HSE06 run on Lu2O2(SO4) in C2/c finished: calculated band gap = 7.32 eV
HSE06 run on Sr2GaTaO6 in R-3 finished: calculated band gap = 5.75 eV
r2SCAN, from the elastic constants run on K2W3Mo3Se6 in P-6 finished: longitudinal sound speed of a polycrystal = 3.02 km/s, shear sound speed of a polycrystal = 1.72 km/s, Debye temperature from the elastic constants = 170 K
r2SCAN run on KLi4ScS4 in R3m finished: formation energy = -1.60 eV per atom
r2SCAN run on NaPF6 in I4/m finished: formation energy = -2.95 eV per atom
r2SCAN run on ThUAu4 in P6/mmm finished: formation energy = -0.63 eV per atom
PBE run on K3AuGe4 in Pmmn finished: volume = 31.6 Å³ per atom [experimental value: volume = 30.13 Å³/atom (diffraction)]
r2SCAN run on RuIr2S4 in C2/m (remark: the magnetic order is undecided) finished: largest atomic moment = 0.20 μB, magnetisation = 0.00 T, size of the spin polarisation at Fermi level = 0.0 %, lead of parallel spins over the best other order = -3.1 meV per magnetic atom
r2SCAN run on CuRhSe2 in R3m finished: formation energy = -0.35 eV per atom
r2SCAN run on Rb2CrO4 in P-3m1 finished: formation energy = -2.11 eV per atom [experimental value: Rb2CrO4 (orthorhombic, Pnma): formation enthalpy = -1411 kJ/mol (298 K)]
r2SCAN with spin-orbit coupling run on Zr2Br3Cl in Pm finished: spin splitting at the valence edge in r2SCAN = 67 meV, spin splitting at the conduction edge in r2SCAN = 11 meV, valley splitting of the valence edge in r2SCAN = 67 meV
r2SCAN+rVV10 run on EuBiO4 in P2/c finished: largest atomic moment = 5.94 μB, magnetisation = 0.00 T, lead of parallel spins over the best other order = -2 meV per magnetic atom
r2SCAN run on Re2NiIr2 in I4/mmm (remark: the magnetic order is undecided) finished: net magnetic moment = 0.00 μB per atom
HSE06 run on cubic perovskite AgZnF3 finished: formation energy = -1.91 eV per atom
HSE06 run on C4S4Cl2 in P1 finished: calculated least direct gap = 1.25 eV
HSE06 run on CsTlHfO3 in I4mm finished: formation energy = -2.29 eV per atom
r2SCAN+rVV10 run on LaAgSI2 in R-3m finished: calculated band gap = 2.36 eV
HSE06 run on Eu2PO3N in C2/m finished: band gap by HSE06 = 2.74 eV
PBE run on Ta2VB2 in P4/mbm finished: volume = 11.8 Å³ per atom
r2SCAN run on Y2Co2Al in Immm, NM calculation finished: volume = 18.3 Å³ per atom
r2SCAN+U run on magnesiochromite (MgCr2O4) finished: largest atomic moment = 2.44 μB, magnetisation = 0.00 T, lead of parallel spins over the best other order = -26 meV per magnetic atom [experimental value: ordered moment = 2.63 μB (for Cr, 4.2 K)]
r2SCAN+rVV10 run on Ag3SbS3 in R3 finished: density = 5.44 g/cm³, cohesive energy = 3.08 eV/atom [experimental value: Ag3SbS3 (pyrargyrite, R3c): density = 5.8 g/cm³ (specific gravity, rounded)]
HSE06 run on RaIBr in F-43m finished: calculated band gap = 5.06 eV
r2SCAN+U run on Cs2FeAuF6 in Fm-3m finished: net magnetic moment = 0.00 μB per atom
r2SCAN run on Gd12Ru2Cu3Ag2 in Imm2 (remark: the magnetic order is undecided) finished: net magnetic moment = 4.85 μB per atom
HSE06 run on Cs2CaGe4 in R3 finished: calculated band gap = 1.87 eV
r2SCAN run on ScMn3Co8Si4 in Pm-3m finished: net magnetic moment = 1.00 μB per atom
PBE run on half-Heusler LuPtSb finished: formation energy = -1.16 eV per atom
r2SCAN run on MnCoP in P4/nmm finished: volume = 12.1 Å³ per atom [experimental value: MnCoP (Pnma): volume = 11.63 Å³/atom (diffraction)]
r2SCANh run on CsLu3O5 in Cmcm finished: formation energy = -3.31 eV per atom
PBE run on Li4BN5 in P4/mmm finished: formation energy = -0.54 eV per atom
PBE run on Ni3O4 in Fd-3m finished: shear modulus = 50 GPa, Young's modulus = 138 GPa